[GGA-PBE] VNbO4 [Cmmm], +1% biaxial strain in the (001) plane, other dimensions held: calculated band gap = 0.00 eV
[LAK] TiC [P63mc]: calculated band gap = 0.38 eV
[GGA-PBE] InGa2P3 [Cc]: calculated band gap = 1.55 eV
[GW (G0W0@PBEsol)] ordered Ga1.5Al0.5O3 [Cm]: calculated band gap = 4.41 eV; vs experiment: Ga1.5Al0.5O3 (alloy, monoclinic beta, C2/m): band gap = 5.15 eV (film, XPS energy loss onset)